Computed values

HfTi3CN3 [No. 160] / DFT-PBE / average DOS within approximately ±0.2 eV of the Fermi level 0.372 states/eV per atom
WRuIrCo [Pmmm], on the lattice of NbRuIrCo / DFT (LDA) / average DOS within approximately ±0.2 eV of the Fermi level 0.533 states/eV per atom / average electron speed at the Fermi level 4.732 10⁵ m/s / maximum site-projected spin moment 0.000 μ_B
Cr2BaAs2 [No. 139] / RPBE / average DOS within approximately ±0.2 eV of the Fermi level 0.796 states/eV per atom / maximum site-projected spin moment 2.677 μ_B; vs measured: ordered moment 1.88 μB (for Cr, at 2 K, by neutron diffraction, on a powder)
WSiC2 [P-4m2] / DFT-PBEsol / average DOS within approximately ±0.2 eV of the Fermi level 0.676 states/eV per atom / average electron speed at the Fermi level 4.081 10⁵ m/s / Voigt–Reuss–Hill shear modulus 70.07 GPa / VRH-averaged elastic modulus E 190.3 GPa / elastic stiffness coefficient c11 352.1 GPa / elastic stiffness coefficient c12 122.3 GPa
V2IrNiSi2 [R3m] / SCAN / average DOS within approximately ±0.2 eV of the Fermi level 0.652 states/eV per atom
ordered Sn0.3Ge0.4Si0.3 [No. 8], -2% biaxial strain parallel to (001) / DFT (LDA) / average DOS within approximately ±0.2 eV of the Fermi level 0.083 states/eV per atom / total energy per atom referenced to zero strain 8.542 meV per atom / mean in-plane normal stress in the tension-positive convention -2.737 GPa
TaW [Cmme], +1% biaxial strain in the (100) plane, other dimensions held / DFT-PBEsol / average DOS within approximately ±0.2 eV of the Fermi level 0.726 states/eV per atom / average electron speed at the Fermi level 5.743 10⁵ m/s / total energy per atom referenced to zero strain 5.654 meV per atom / mean in-plane normal stress in the tension-positive convention 5.508 GPa
rock-salt VH [Fm-3m] / DFT-r2SCAN / average DOS within approximately ±0.2 eV of the Fermi level 0.764 states/eV per atom / average electron speed at the Fermi level 2.866 10⁵ m/s
1T-RhTe2 [No. 164], -1.2% biaxial strain parallel to (0001) / DFT-PBEsol / average DOS within approximately ±0.2 eV of the Fermi level 0.519 states/eV per atom / average electron speed at the Fermi level 6.563 10⁵ m/s / total energy per atom referenced to zero strain 2.876 meV per atom / mean in-plane normal stress in the tension-positive convention -1.722 GPa
Mo2O3S3 [No. 12] / TPSS / average DOS within approximately ±0.2 eV of the Fermi level 0.335 states/eV per atom
Ba6AgIn [P-6m2], at 1.5 GPa / DFT-PBEsol / average DOS within approximately ±0.2 eV of the Fermi level 1.333 states/eV per atom
ScCl [R-3m] / r2SCAN+D3(BJ) / average DOS within approximately ±0.2 eV of the Fermi level 1.623 states/eV per atom / average electron speed at the Fermi level 1.114 10⁵ m/s
Li2RhAl [F-43m], +3.6% uniaxial strain along [110] / SCAN / average DOS within approximately ±0.2 eV of the Fermi level 0.318 states/eV per atom / average electron speed at the Fermi level 7.942 10⁵ m/s
SrPbRu2O6 [I-42m], +1% biaxial strain in the (110) plane / optB88-vdW / average DOS within approximately ±0.2 eV of the Fermi level 0.576 states/eV per atom / degree of spin polarisation around E_F -23.70 % / maximum site-projected spin moment 0.964 μ_B
InGaPBi [No. 25], in the InAlPBi lattice / DFT-PBE (remark: doubtful) / average DOS within approximately ±0.2 eV of the Fermi level 0.125 states/eV per atom
ordered Mg0.25Hg0.75 [No. 221] / vdW-DF-C09 / average DOS within approximately ±0.2 eV of the Fermi level 0.294 states/eV per atom / average electron speed at the Fermi level 13.23 10⁵ m/s
ScZn3C2 [P6/mmm], on the lattice of LaZn3C2 / WC (remark: doubtful) / average DOS within approximately ±0.2 eV of the Fermi level 0.432 states/eV per atom
NiAs-type BiPt / revPBE+SOC / average DOS within approximately ±0.2 eV of the Fermi level 0.479 states/eV per atom / average electron speed at the Fermi level 8.160 10⁵ m/s
orthorhombic NiSi [No. 62], biaxially strained by -1.5% in the (001) plane, cell otherwise fixed / DFT (LDA) / average DOS within approximately ±0.2 eV of the Fermi level 0.251 states/eV per atom
ordered Sn0.5Ge0.5S2 [No. 65] / DFT-r2SCAN / average DOS within approximately ±0.2 eV of the Fermi level 0.117 states/eV per atom
ordered Sn0.375Si0.625 [No. 160] / DFT (LDA) / average DOS within approximately ±0.2 eV of the Fermi level 0.045 states/eV per atom
NbTi2N3 [No. 139], biaxially strained by +2.4% in the (001) plane, cell otherwise fixed / optB88-vdW / average DOS within approximately ±0.2 eV of the Fermi level 0.463 states/eV per atom
CoPt2MnB2 [No. 8] / revPBE / average DOS within approximately ±0.2 eV of the Fermi level 0.699 states/eV per atom / degree of spin polarisation around E_F -28.50 % / maximum site-projected spin moment 3.067 μ_B
ordered Ni2Ge0.5Si0.5 [No. 187], at 3 GPa / DFT-PBE / average DOS within approximately ±0.2 eV of the Fermi level 0.594 states/eV per atom
WTi2Si2Ge4 [No. 5], [010] axis strained uniaxially by +2.4% / WC / average DOS within approximately ±0.2 eV of the Fermi level 0.314 states/eV per atom
ReCaBa2S6 [No. 87] / DFT-PBEsol / average DOS within approximately ±0.2 eV of the Fermi level 0.492 states/eV per atom
CuZrSi2 [No. 129] / PW91 / average DOS within approximately ±0.2 eV of the Fermi level 0.390 states/eV per atom
Fe2VTi [No. 123], +2% biaxial strain parallel to (001) / DFT-PBEsol / average DOS within approximately ±0.2 eV of the Fermi level 0.954 states/eV per atom / average electron speed at the Fermi level 2.507 10⁵ m/s / degree of spin polarisation around E_F 57.70 % / maximum site-projected spin moment 0.558 μ_B / mean in-plane normal stress in the tension-positive convention 6.415 GPa
Co2NiSiGe [No. 156], under +6.75% shear between [11-20] and [0001] / DFT (LDA) / average DOS within approximately ±0.2 eV of the Fermi level 0.743 states/eV per atom
V4HfC2N3 [No. 160], at 8 GPa / DFT-PBE / average DOS within approximately ±0.2 eV of the Fermi level 0.589 states/eV per atom
NiPtCoFe [No. 47], +1.2% biaxial strain parallel to (010) / DFT-PBEsol / average DOS within approximately ±0.2 eV of the Fermi level 0.736 states/eV per atom / average electron speed at the Fermi level 3.613 10⁵ m/s / degree of spin polarisation around E_F -41.57 % / maximum site-projected spin moment 2.856 μ_B / total energy per atom referenced to zero strain 2.882 meV per atom / mean in-plane normal stress in the tension-positive convention 3.154 GPa
bct Sn [No. 139] / DFT-r2SCAN / average DOS within approximately ±0.2 eV of the Fermi level 0.519 states/eV per atom / average electron speed at the Fermi level 15.96 10⁵ m/s